formula & space group & case & method & remark & result & experiment \\
\hline
Ti$_3$Cu & Pm$\bar{3}$n & - & DFT-PBEsol & - & G$_{Hill}$ 59.62 GPa; Hill-averaged Young's modulus 155.6 GPa; C$_{11}$ 236.9 GPa; C$_{12}$ 80.53 GPa; C$_{44}$ 49.68 GPa; isotropic Poisson ratio (VRH) 0.304 & - \\
Ga$_4$As$_2$PSb & I$\bar{4}$ & - & DFT-PBEsol & - & ΔE$_f$ -0.26 eV atom⁻¹ & - \\
Mn$_2$GeS$_4$ & I$\bar{4}$2m & - & DFT-PBEsol & - & magnetic moment per atom 0.00 μB per atom & - \\
rutile SnO$_2$ & P4$_2$/mnm & -0.75% biaxial strain in the (100) plane & DFT-PBEsol & - & volume 12.2 Å³ per atom & unstrained SnO2 (P42/mnm): volume 11.91 Å³/atom (diffraction) \\
AlNi & Cmmm & - & HISS & - & calculated energy band gap 0.00 eV & AlNi (CsCl structure, Pm-3m): band gap 0 eV (metallic, no gap) \\
TaRuNi$_4$ & F$\bar{4}$3m & - & DFT-PBEsol & - & volume 11.8 Å³ per atom & - \\
zinc-blende HgTe & - & - & DFT-r2SCAN & - & volume 35.5 Å³ per atom & volume 34.01 Å³/atom (diffraction) \\
CaLu2SbN & P4/mmm & - & DFT-r2SCAN & - & calculated energy band gap 0.00 eV & - \\
NbIrTiAl & F$\bar{4}$3m & - & DFT-HSE06 & not the ground state & volume 15.6 Å³ per atom & - \\
AsF$_4$ & P1 & at 1.5 GPa & evGW0@r²SCAN & - & calculated energy band gap 8.78 eV & - \\
K$_3$ScCl$_6$ & R$\bar{3}$ & +2.4% uniaxial strain along [0001] & HSE12 & - & volume 31.4 Å³ per atom & - \\
NiAuPb$_2$ & P$\bar{3}$m1 & - & DFT-HSE06 & - & elastic Debye temperature θ$_D$ 169.2 K & - \\